Ba$_5$Ru$_2$O$_{10}$ (C222$_1$) / DFT (r2SCAN) / volume 16.3 Å³/atom; vs measured: Ba5Ru2O10 (P63/mmc): volume = 16.32 Å³/atom (293 K, diffraction)
Cu$_3$ScO$_6$ (Cmmm) / DFT (r2SCAN) / mean phonon frequency (Cu) 263 cm-1 / mean phonon frequency (Sc) 221 cm-1 / mean phonon frequency (O) 451 cm-1
MgAl2TeO6 (C2/c) / DFT (r2SCAN) / electronic permittivity 3.66 / ionic permittivity 8.19 / refractive index 1.91 / birefringence 0.081 / reflectance below the gap 0.098 / electronic polarisability 12.9 Å³ per formula unit
černýite (copper cadmium tin sulphide), Cd 3d XPS peak, reference: cadmium, in space group 194 / DFT (r2SCAN) / binding energy from the valence band top 405.14 eV / binding energy shift -0.06 eV / initial state part of the shift -0.94 eV / screening part of the shift 0.88 eV